DFT results

Task: estimate the r2SCAN+U result for VO2 (Cmcm, no. 63).
Answer: volume 12 Å^3/atom
As measured, VO2 (P21/c) has a volume of 9.79 Å³/atom (diffraction).